Calculated properties

Experiment gives C18H4Cl4N4S4 (P-1) at ambient pressure a volume of 13.47 Å³/atom (93 K, diffraction). When C18H4Cl4N4S4 in P-1 (at 1 GPa) is calculated with rVV10, the V/N is 12.7 Å3/atom.
When Sr2LuSbO6 in C2/m is calculated with GGA-PBEsol, the formation enthalpy is -2.80 eV per atom.
We ran r²SCAN on Zr3Pt4P4 in I-42m and found that its theoretical density is 9.145 g/cm^3, its average nearest-neighbour interatomic distance is 2.559 Å, its lattice parameter along the a axis is 6.024 Å, its c-axis length is 11.79 Å and its average first-shell bond length around the P site is 2.720 Å.
We ran GGA-PBEsol on CsKNH5 in Cm and found that its V/N is 17.3 Å3/atom.
We ran HSE on SrAuIn2Ge in I4mm and found that its theoretical band gap E_g is 0.00 eV.
When Sr2PtGe in R3m is calculated with MACE-MPA-0 (machine-learned potential), the lowest Γ-point phonon frequency excluding acoustic modes (imaginary reported as negative) is 66.37 cm-1.
When TiMo4 in C2/m is calculated with r²SCAN, the V/N is 15.7 Å3/atom.
We ran GGA-PBEsol on Na4K2I5Cl in C2/m (+2.4% shear strain between [010] and [001]) and found that its hole conductivity effective mass (directional harmonic mean) is 0.898 m_0, its total energy per atom referenced to zero strain is 0.467 meV atom⁻¹ and its shearing stress is 0.185 GPa.